First-principles data

We ran LDA on a Hf2 Zn3(0 0 1) slab (Cmcm) (6.3 Å thick film) and found that its electron work function is 4.55 eV.
We ran PET-OMat-S (machine-learned potential) on FeGe2 (I4/mcm) and found that its heat of formation is -0.06 eV/atom.
When Ag1 As1 Li2 S1 Se3 (Cm) is calculated with PET-MAD-S 1.6 (machine-learned potential), the average volume per atom is 23.3 Å³ per atom.
When an Ag1 Al6 Cu2 Ni1(11-20) slab (P3m1) (6.2 Å thick film) is calculated with LDA, the electron work function is 4.54 eV.
We ran r2SCAN on a neutral selenium self-interstitial in As1 Se3 Tl3 (R3m) (28-atom host supercell) and found that its theoretical max. energy gap near EF is 1.158 eV and its theoretical energy gap between occupied and unoccupied states is 1.158 eV. When undoped As1 Se3 Tl3 (R3m) is measured, the band gap is 1.3 eV.
When a silver-for-germanium substitution in F6 Ge1 K2 Mn1 (R-3) (substitution level 1/4) is calculated with HSE06 (remark: doubtful: the cell's symmetry or starting geometry may have kept it from a lower structure), the theoretical energy gap between occupied and unoccupied states is 0.000 eV.
When the (010) surface of Mg3Au2Zn4 (C2/m) (6.4 Å film) is calculated with PBEsol, the electron work function is 4.18 eV.
We ran r2SCAN+rVV10 on SrNi2F6 (P-31m) and found that its maximum site-projected spin moment is 1.760 μB.
We ran rev-vdW-DF2 on a bismuth-for-palladium substitution in B2 PdAl (Pm-3m) (substitution level 1/16) (remark: doubtful: it includes the strain energy of another functional's geometry) and found that its ΔE_sub is 4.45 eV.
When Al substituting for Ni (site 2 of 5) in Mn2CoPtNi8 (P2/m) (12.5% Al) is calculated with PBEsol+SOC, the density of states within about 0.4 eV of the Fermi energy is 1.220 states/eV per atom, the net spin magnetic moment per cell is 10.84 μB, the maximum site-projected spin moment is 3.187 μB and the maximum absolute local orbital moment is 0.078 μB.
We ran PBEsol on Ge3 Pb3 Sn2 (Fmm2) and found that its density of states within about 0.4 eV of the Fermi energy is 0.191 states/eV per atom.
When an Ag1 Bi1 F4(1 0 0) slab (I4_1md) (11.5 Å thick film) is calculated with HISS+SOC, the IP is 7.52 eV.
We ran r2SCAN on a neutral sulfur vacancy in S2 Si1 Te3 Y6 (C2/m) (36-atom host supercell) and found that its density of states within about 0.4 eV of the Fermi energy is 0.399 states/eV per atom.
We ran LDA on a Bi3 In1 Te6(0 1 0) slab (Cmc2_1) (7.6 Å thick film) and found that its theoretical energy band gap is 0.66 eV.
We ran PBEsol on a silicon-for-tin substitution in Nb1 Sn1 Zr1 (I4/mmm) (substitution level 1/10) and found that its density of states within about 0.4 eV of the Fermi energy is 0.582 states/eV per atom.
We ran MACE-MPA-0+D3(BJ) (machine-learned potential) on Ag2ZnSnS4 (I-42m) and found that its average volume per atom is 22.6 Å³ per atom.
We ran HSE06 on an aluminum-for-gallium substitution in C3 Ga2 Zr5 (C2/m) (substitution level 1/6) and found that its density of states within about 0.4 eV of the Fermi energy is 0.244 states/eV per atom.
We ran PBEsol on a (010) film of PtPd4Bi (about 8 Å thick (on the ordered crystal's own axes), with Zn for the outermost Pd) and found that its mean nearest-neighbor separation is 2.641 Å, its thickness d from the bottommost to the topmost atom is 7.110 Å and its substituent–host nearest-neighbor distance in the film is 2.574 Å.
We ran HISS+SOC on an Ag2 Na1 Se2 Tl1(11-20) slab (P-3m1) (6.7 Å thick film) and found that its theoretical energy band gap is 1.71 eV.
When neutral hydrogen in an interstitial position in Ag1 As1 Ge1 O5 (C2/c) (32-atom host supercell) is calculated with HSE06, the theoretical max. energy gap near EF is 2.033 eV and the theoretical energy gap between occupied and unoccupied states is 0.000 eV.
When a tungsten-for-molybdenum substitution in Al1 Mo1 N1 Ti1 (P6_3mc) (substitution level 1/8) is calculated with mBEEF, the density of states within about 0.4 eV of the Fermi energy is 0.568 states/eV per atom.
When a F1 Lu1 O3 Se1(0 1 0) slab (P2_1/m) (13.8 Å thick film) is calculated with r2SCAN+D4, the conduction band minimum below the vacuum level is 2.61 eV.
When a magnesium-for-indium substitution in Hf1 In1 Pd2 (P4/mmm) ((001) biaxial strain ε∥ = +1.6% (ordered-cell indexing), 1 of 8 sublattice sites) is calculated with r2SCAN, the density of states within about 0.4 eV of the Fermi energy is 0.491 states/eV per atom.
When Ce1 Ge3 Ir1 (I4mm) is calculated with HSE06, the density of states within about 0.2 eV of the Fermi energy is 0.221 states/eV per atom, the spin polarisation near the Fermi level is -4.00 % and the maximum site-projected spin moment is 0.984 μB. When Ce1 Ge3 Ir1 (I4mm) is measured, the ordered moment is 0.62 μB (for Ce, 1.5 K, powder neutron diffraction).
When the (100) surface of CdZn4O5 (I-4) (11.0 Å film) is calculated with WC (remark: doubtful: it includes the strain energy of another functional's geometry), the γ_surf is 1.62 J/m².
When a zinc-for-aluminum substitution (site 6 of 7) in Al7 As5 Ga1 P3 (Pm) (substitution level 1/14) is calculated with LDA (remark: doubtful: it includes the strain energy of another functional's geometry), the ΔE_sub is 1.32 eV.
When neutral cobalt on the manganese site in Co1 Mn2 Mo1 (Fm-3m) (32-atom simulation cell, with respect to the elemental phases) is calculated with BEEF-vdW (remark: doubtful: it includes the strain energy of another functional's geometry), the energy of formation is 0.51 eV.
When Ba1 Cu1 Sc1 Se3 (P2_1/m) is calculated with TM, the hole conductivity effective mass (directional harmonic mean) is 0.691 m₀.
We ran optB88-vdW on a neutral arsenic vacancy (site 2 of 2) in As5 Ge1 Sc8 (I-4) (28-atom host supercell) and found that its density of states within about 0.4 eV of the Fermi energy is 0.986 states/eV per atom.
When Ag5 Hf1 Mg4 (P4/mmm) is calculated with SevenNet-l3i5 (machine-learned potential), the incompressibility is 74 GPa.
We ran r2SCAN on Ba2 Ge3 O14 Si1 Zn4 (Pm) and found that its enthalpy of mixing ΔH_mix from the Cmcm end members BaZn2Si2O7 and BaZn2Ge2O7 is 1.284 meV/atom.
We ran PBEsol on the (001) surface of NbGe (P213) (15.3 Å film) and found that its density of states within about 0.2 eV of the Fermi energy is 0.515 states/eV per atom.